A neutral O vacancy (next to 3 Si) in MgSiO3 (C2/m) (30-atom cell) was studied in HSE06@PBE, where its theoretical widest band gap in the vicinity of the Fermi level equals 4.215 eV and its theoretical HOMO-LUMO energy gap ΔE<sub>HL</sub> equals 4.215 eV. Experiment gives undoped MgSiO3 (enstatite, Pbca) a band gap of 8.8 eV (300 K, normal-incidence specular reflectance).
Within LDA, the point defect Bi<sub>Hf</sub> in HfZr<sub>2</sub>TiO<sub>8</sub> (#82) (1/4 substitution) is found to have a theoretical widest band gap in the vicinity of the Fermi level of 2.285 eV and a theoretical HOMO-LUMO energy gap ΔE<sub>HL</sub> of 0.140 eV.
Within PBE0@PBE, the neutral point defect O<sub>i</sub> in Li<sub>16</sub>Nb<sub>2</sub>N<sub>8</sub>O (#148) (27-site supercell) is found to have a theoretical widest band gap in the vicinity of the Fermi level of 4.792 eV and a theoretical HOMO-LUMO energy gap ΔE<sub>HL</sub> of 4.792 eV.
The point defect Ge<sub>Al</sub> (site 2 of 3) in GaAl<sub>3</sub>O<sub>6</sub> (#146) (1/12 substitution) was studied in HSE06, where its theoretical widest band gap in the vicinity of the Fermi level equals 3.725 eV, its theoretical HOMO-LUMO energy gap ΔE<sub>HL</sub> equals 1.172 eV, its total magnetic moment per cell equals 0.988 Bohr magnetons and its maximum spin magnetic moment on a single atom equals 0.363 Bohr magnetons. Experimentally, GaAl3O6 (alloy, R-3c) has a band gap of 7.88 eV (film, XPS energy-loss onset).
Within HSE06, I substituting for Te (site 2 of 4) in Cd5STe4 (Cm) (1 in 12) is found to have a theoretical widest band gap in the vicinity of the Fermi level of 1.077 eV and a theoretical HOMO-LUMO energy gap ΔE<sub>HL</sub> of 0.000 eV.
Al substituting for Mg in Mg4SnSiO8 (F-43m) (1 in 8) was studied in r2SCAN, where its theoretical widest band gap in the vicinity of the Fermi level equals 3.496 eV and its theoretical HOMO-LUMO energy gap ΔE<sub>HL</sub> equals 0.000 eV.
Within PBE0@PBE, the point defect Ge<sub>Si</sub> in β-YPS (1/6 substitution) is found to have a theoretical widest band gap in the vicinity of the Fermi level of 7.355 eV and a theoretical HOMO-LUMO energy gap ΔE<sub>HL</sub> of 7.355 eV.
Within LDA, ScInN<sub>2</sub> (#166) ((0001) biaxial strain ε = +1.2% (a {111} plane of the underlying cubic structure)) is found to have a theoretical widest band gap in the vicinity of the Fermi level of 1.882 eV and a theoretical HOMO-LUMO energy gap ΔE<sub>HL</sub> of 1.882 eV.